Calculated properties

M05-2X gives MgCdSSe (P3m1) (under biaxial strain of +2% in the (0001) plane) a calculated smallest valence-to-conduction band gap at the same k-point of 4.519 eV.
ωB97X gives ZrPd2O6 (P-31m) (uniaxially strained by -0.5% along [1-100]) a calculated smallest valence-to-conduction band gap at the same k-point of 7.799 eV.
hybrid DFT (HSE06) predicts that SnZn4Se4Te (R3m) has a calculated smallest valence-to-conduction band gap at the same k-point of 1.574 eV.
r²SCAN0 predicts that ZnCdSn2P2As2 (C2) (uniaxially strained by +1% along [001]) has a calculated smallest valence-to-conduction band gap at the same k-point of 1.652 eV.
In experiments on K2PdBr4 (P4/mmm), the optical gap is 1.82 eV (single crystal, 8 K, optical absorption). hybrid DFT (HSE06) gives K2PdBr4 (I4/mmm) a calculated smallest valence-to-conduction band gap at the same k-point of 2.790 eV.
r²SCANh gives GaPSSe3 (P1) a calculated smallest valence-to-conduction band gap at the same k-point of 2.944 eV.
hybrid DFT (HSE06) gives CuSbS (Pnma) (in the unit cell of CuSbSe) a calculated smallest valence-to-conduction band gap at the same k-point of 0.776 eV.
HISS gives alpha-Zn2V2O7 (C2/c) a calculated smallest valence-to-conduction band gap at the same k-point of 4.806 eV.
r²SCANh gives Cd3Be3Se4Te2 (P3m1) a calculated smallest valence-to-conduction band gap at the same k-point of 1.361 eV.
When unstrained Rb2SnCl6 (Fm-3m) is measured, the optical gap is 4.42 eV (powder, diffuse reflectance). DFT-PBEsol gives vacancy-ordered double perovskite Rb2SnCl6 (Fm-3m) (+2% uniaxial strain along [001]) a calculated smallest valence-to-conduction band gap at the same k-point of 2.396 eV.
rVV10 predicts that SrCaMgPSb (Cmc21) (in the unit cell of SrCaMgAsSb) has a calculated smallest valence-to-conduction band gap at the same k-point of 1.084 eV.
DD-PBE0 gives NbCoPb (F-43m) (in the unit cell of NbIrPb) a calculated smallest valence-to-conduction band gap at the same k-point of 1.294 eV and a maximum site-projected spin moment of 0.000 μ_B.
M06 gives GaAl2As2Bi (I-4m2) a calculated smallest valence-to-conduction band gap at the same k-point of 1.375 eV.
hybrid DFT (HSE06) gives HfZrPtSe6 (P3m1) (under biaxial strain of -1% in the (0001) plane) a calculated smallest valence-to-conduction band gap at the same k-point of 1.513 eV.
WC predicts that Au2SbAsS4 (P1) (under biaxial strain of -2% in the (010) plane) has a calculated smallest valence-to-conduction band gap at the same k-point of 1.458 eV.
r²SCAN-L predicts that Ba2GeS4 (Ama2) has a calculated smallest valence-to-conduction band gap at the same k-point of 2.958 eV.